First-principles data

DFT (PBE) run on In₄AlP₃As₂ (#160), (0001) plane strained biaxially by -1.6% finished: atomic volume = 26 Å^3/atom
SevenNet-l3i5+D3(BJ) (machine-learned potential) run on lanthanum lutetium oxide (LaLuO₃) (#156) finished: elastic modulus C11 = 201.7 GPa, elastic modulus C12 = 150.4 GPa, elastic modulus C13 = 84.67 GPa, elastic modulus C33 = 150.1 GPa, elastic modulus C44 = 64.20 GPa
r2SCAN meta-GGA run on La2HgGeO6 (P4/mmm) finished: DOS within ~0.2 eV of EF = 0.422 states/eV per atom
PET-OMat-S (machine-learned potential) run on Pb3Si5 (Pmm2), -2% biaxial strain in the (001) plane (remark: doubtful: it relaxed to a cell whose proportions differ from the given one's by over 8%) finished: elastic strain energy = 2.954 meV per atom, mean in-plane stress σ∥ (positive = tensile) = -0.811 GPa
r2SCAN meta-GGA run on LuYAl₂O₆ (#225) finished: atomic volume = 10 Å^3/atom
r2SCAN meta-GGA run on hawleyite (cadmium(II) sulfide) finished: theoretical E_gap = 1.3 eV; vs observed: band gap = 2.41 eV (cubic)
rev-vdW-DF2 run on ordered Sn₀.₅Ge₀.₅S, free-standing 2D crystal, uniaxial strain of +1.5% in the sheet plane, transverse to the shortest primitive vector, no Poisson relaxation finished: ionisation energy = 5.1 eV
r²SCAN+rVV10 run on LaSH (#129) finished: Debye temperature from elastic constants = 366.3 K
rev-vdW-DF2 run on AlB₃N₄ (#25) finished: a-axis lattice constant = 2.629 Å, b lattice parameter = 6.252 Å, unit cell dimension c = 9.384 Å, crystal density = 2.486 g/cm3, average nearest-neighbor distance ⟨dNN⟩ = 1.481 Å
r2SCAN meta-GGA run on ScGa₄Al₃N₈ (#6), -3% uniaxial deformation along [100] finished: effective mass of electrons = 0.27 mₑ
DFT (PBE) run on ordered Mg₀.₅Zn₀.₅O (#160), (0001) plane strained biaxially by +0.8% finished: theoretical E_gap = 1.6 eV; vs observed: Mg0.5Zn0.5O (alloy, P63mc): band gap = 4.5 eV (film)
TPSS run on rock-salt LaSb (Fm-3m), at 1 GPa (remark: doubtful) finished: DOS within ~0.2 eV of EF = 0.144 states/eV per atom
PBE0 run on Al4SbAs3 (P-43m), +1.5% biaxial strain in the (001) plane finished: theoretical E_gap = 2.0 eV
GFN1-xTB (tight binding) run on SnGeC14 (P-4m2) finished: lowest zone-centre optic mode frequency (negative when imaginary) = 189.4 cm⁻¹
CHGNet 0.3.0 (machine-learned potential) run on Sn3Ge3Se3TeS2 (Amm2), at 0.5 GPa (remark: doubtful: it relaxed to a cell whose proportions differ from the given one's by over 8%) finished: atomic volume = 26 Å^3/atom
CHGNet 0.3.0 (machine-learned potential) run on SnGeO4 (Cmmm), -1.5% biaxial strain in the (010) plane finished: elastic strain energy = 7.814 meV per atom, mean in-plane stress σ∥ (positive = tensile) = -7.953 GPa
DFT-LDA run on Mn2PCl (P4mm) finished: atomic volume = 17 Å^3/atom
r2SCAN meta-GGA run on ordered Si₀.₅Sn₀.₅ (#24) finished: crystal density = 4.540 g/cm3, average nearest-neighbor distance ⟨dNN⟩ = 2.505 Å, a-axis lattice constant = 5.981 Å, b lattice parameter = 5.991 Å, unit cell dimension c = 11.98 Å, average distance from the Sn site to its 4 nearest neighbors = 2.696 Å
SevenNet-0 (machine-learned potential) run on Sn₂InNbO₆ (#38) (remark: without LO-TO splitting) finished: highest optical phonon frequency at Γ = 713 cm⁻¹
optB88-vdW run on W2MoPd3Si3 (I4mm) (remark: doubtful: it includes the strain energy of another functional's geometry) finished: formation enthalpy = 0.1 eV per atom
SevenNet-0 (machine-learned potential) run on In2GaAlS6 (Cm) finished: formation enthalpy = -0.7 eV per atom
r2SCAN meta-GGA run on ScCu3S3 (R-3) finished: theoretical direct band gap = 1.386 eV; vs observed: ScCu3S3 (trigonal, P-3): band gap = 1.86 eV (thermal gap from conductivity)
PBE0@PBE run on tin(IV) oxide (SnO₂) (#152) finished: theoretical E_gap = 4.1 eV; vs observed: SnO2 (rutile, P42/mnm): band gap = 3.8 eV (powder, UV-vis-NIR diffuse reflectance)
RPBE run on VSnSe₃S, free-standing 2D crystal, +1.6% in-plane biaxial strain finished: work function φ = 5.3 eV